Computed values

Task: estimate the PBEsol+DMFT at 600 K result for CoKO₂ (space group P4/nmm) (double counting: following, kelvin: 600).
Answer: magnetic-ion contribution to the states at the poorer edge of the DMFT gap (0 if there is no gap or a wide band sets it) 85 %

Task: estimate the r²SCAN result for YFe4As2 (space group Pnnm).
Answer: D_calc 7.24 g/cm³, decomposition energy (negative if stable) 99 meV atom⁻¹, E_coh per atom 4.53 eV/atom and DOS(E_F) 0.37 per eV per atom

Q: What does r²SCAN give for Ag₄K₂S₃ (space group C2/m)?
A: The magnetization M is 0.0 μB per atom.

Task: estimate the r2SCAN+rVV10 result for GeNa₂P₂Se₆ (space group P312).
Answer: D_calc 3.88 g/cm³ and E_coh per atom 3.22 eV/atom

Q: What does r2SCAN+U give for Fe₂Li₃O₅ (space group Cc)?
A: The largest atom-resolved magnetic moment is 3.81 μ_B, the saturation magnetisation μ_0M_s is 0.12 T and the ferromagnetic stabilization energy relative to the lowest competing magnetic order is -81 meV per magnetic atom.

Q: What does r²SCAN give for YBS3 (space group P21/c)?
A: The mean atomic volume is 19 Å³ per atom.

Q: What does r2SCAN+U give for Ba4Ni3O9 (space group Imm2)?
A: The D_calc is 6.34 g/cm³ and the decomposition energy (negative if stable) is 31 meV atom⁻¹.

Task: estimate the r2SCAN+rVV10 result for CrMn₂O₆Sb (space group R3).
Answer: mean atomic volume 11 Å³ per atom
Experiment gives CrMn2O6Sb (P21/c) a volume of 10.63 Å³/atom (300 K, diffraction).

Q: What does r2SCAN+rVV10 give for MgSO4 (space group Cmcm)?
A: The rigidity modulus is 58 GPa and the Young's modulus is 141 GPa.

Task: estimate the GGA-PBE result for INa₅O₆ (space group C2/m).
Answer: D_calc 3.61 g/cm³, decomposition energy (negative if stable) -274 meV atom⁻¹ and E_coh per atom 3.41 eV/atom

Task: estimate the r²SCAN result for Mg₃Pt₂Y₄ (space group P2/m).
Answer: calculated electronic band gap 0.0 eV

Q: What does r²SCAN give for IrSb (space group P6₃/mmc)?
A: The incompressibility is 178 GPa.